Calculated properties

When Fe2PtNi9 (P4/mmm) is calculated with EAM (force field) (remark: without LO-TO splitting), the highest phonon wavenumber at q = 0 (without LO–TO splitting) is 309 cm^-1.
When cubic perovskite calcium metastannate (Pm-3m) is calculated with rSCAN (remark: without LO-TO splitting), the highest phonon wavenumber at q = 0 (without LO–TO splitting) is 768 cm^-1.
We ran MACE-MPA-0 (machine-learned potential) on Zr2CN (P4/mmm) (-1.5% uniaxial strain along [001]) (remark: without LO-TO splitting) and found that its highest phonon wavenumber at q = 0 (without LO–TO splitting) is 452 cm^-1.
When C15 Al2Sc (Fd-3m) ((001) plane strained biaxially by +4.5%) is calculated with PET-OMat-S (machine-learned potential) (remark: without LO-TO splitting), the highest phonon wavenumber at q = 0 (without LO–TO splitting) is 414 cm^-1.
When MnSb2FeO6 (R3) is calculated with SevenNet-l3i5 (machine-learned potential) (remark: without LO-TO splitting), the highest phonon wavenumber at q = 0 (without LO–TO splitting) is 586 cm^-1.
We ran DFT (PBEsol) on hexagonal CuNa2LiSe2 (P-6m2) (+1% (0001) biaxial strain, out-of-plane dimension fixed) (remark: without LO-TO splitting) and found that its highest phonon wavenumber at q = 0 (without LO–TO splitting) is 444 cm^-1.
When CaTi2GeO6 (Fm-3m) is calculated with CHGNet 0.3.0 (machine-learned potential) (remark: without LO-TO splitting), the highest phonon wavenumber at q = 0 (without LO–TO splitting) is 935 cm^-1.
When zincblende indium monophosphide (F-43m) is calculated with PBE+D3 (remark: without LO-TO splitting), the highest phonon wavenumber at q = 0 (without LO–TO splitting) is 293 cm^-1. Experiment gives it a highest zone-centre phonon of 305 cm⁻¹ (zinc blende, single crystal, 300 K, Raman scattering).
When orthorhombic PbMg (Pmma) ((001) plane strained biaxially by -1.5%) is calculated with MACE-MPA-0 (machine-learned potential) (remark: without LO-TO splitting), the highest phonon wavenumber at q = 0 (without LO–TO splitting) is 170 cm^-1.
When HfTiO4 (P-4m2) is calculated with DFT (PBEsol) (remark: without LO-TO splitting), the highest phonon wavenumber at q = 0 (without LO–TO splitting) is 691 cm^-1.
When C-type lanthanum sesquioxide is calculated with DFT (PBEsol) (remark: without LO-TO splitting), the highest phonon wavenumber at q = 0 (without LO–TO splitting) is 508 cm^-1. In the lab, La2O3 (P-3m1) shows a highest zone-centre phonon of 408 cm⁻¹ (single crystal, Raman spectroscopy).
We ran r2SCAN+rVV10 on rhombohedral diantimony tritelluride (R-3m) (at 1.5 GPa) (remark: without LO-TO splitting) and found that its highest phonon wavenumber at q = 0 (without LO–TO splitting) is 176 cm^-1. In experiments on Sb2Te3 (rhombohedral, R-3m) at ambient pressure, the highest zone-centre phonon is 165 cm⁻¹ (Raman spectroscopy).
We ran PET-MAD-S 1.6 (machine-learned potential) on tetragonal AlSc3N4 (I4/mmm) ((001) plane strained biaxially by +1%) (remark: without LO-TO splitting) and found that its highest phonon wavenumber at q = 0 (without LO–TO splitting) is 624 cm^-1.
We ran DFT (PBEsol) on CsCl-type RuSc (uniaxially strained by -3% along [110]) (remark: without LO-TO splitting) and found that its highest phonon wavenumber at q = 0 (without LO–TO splitting) is 233 cm^-1.
When GeC (P63/mmc) is calculated with DFT-LDA (remark: without LO-TO splitting), the highest phonon wavenumber at q = 0 (without LO–TO splitting) is 892 cm^-1.
We ran PET-OMAD-S (machine-learned potential) on CdGePAs (R3m) (remark: without LO-TO splitting) and found that its highest phonon wavenumber at q = 0 (without LO–TO splitting) is 294 cm^-1.